Simulation summary

As measured, TaVO5 (Pnma) has a volume of 16.19 Å³/atom (diffraction). According to MACE-MPA-0 (machine-learned potential), TaVO$_5$ [P2/m, No. 10] has a volume of 13.2 Å³/atom.

At the r²SCAN level, Ti$_3$VO$_8$ [Immm, No. 71] shows a largest spin moment on one atom of 0.940 μB.

At the MACE-MPA-0 (machine-learned potential) level, Ti2NbRu3 [P4/mmm] shows a volume of 15.0 Å³/atom.

At the GGA-PBE level, Ni$_2$Pt [Immm, No. 71] shows a density of states within about 0.2 eV of the Fermi level of 1.457 states/eV per atom, a mean Fermi velocity of 2.753 10⁵ m/s, a spin polarisation near the Fermi level of -71.82 % and a largest spin moment on one atom of 0.703 μB.